First-principles data

Within r2SCAN+rVV10, BaCa2S3 in P-3m1 is found to have a volume of 25.9 Å³/atom.
Lu(IO3)3 in P21/c was studied in r2SCAN, where its volume equals 15.2 Å³/atom.
Within r2SCAN, TiTa6C3S6 in C2/m, No. 12 is found to have a volume of 15.5 Å³/atom.
Within r2SCAN, rubidium difluorophosphate in Pnma, No. 62 is found to have a volume of 16.8 Å³/atom. In the lab, RbPO2F2 (Pnma) shows a volume of 17.12 Å³/atom (diffraction).
Within r2SCAN, Na2BaOS in Cmcm, No. 63 is found to have a volume of 20.7 Å³/atom.
Within r2SCAN, Sc4Pt3Ga in R-3m, No. 166 is found to have a volume of 18.0 Å³/atom.
Within r2SCAN, RhPdAs in F-43m, No. 216 is found to have a volume of 16.0 Å³/atom.
YHfCo4 in F-43m, No. 216 was studied in r2SCAN, where its volume equals 14.4 Å³/atom.
V2CSe2 in R-3m, No. 166 was studied in r2SCAN+rVV10, where its volume equals 15.1 Å³/atom.
Cu3ZnV4O14 in P1 was studied in r2SCAN+U, where its volume equals 13.3 Å³/atom.
Nb3SCl7 in P3m1, No. 156 was studied in r2SCAN+rVV10, where its volume equals 22.1 Å³/atom.
Within r2SCAN, FeRu3Ir4 in C2/m, No. 12 is found to have a volume of 13.8 Å³/atom.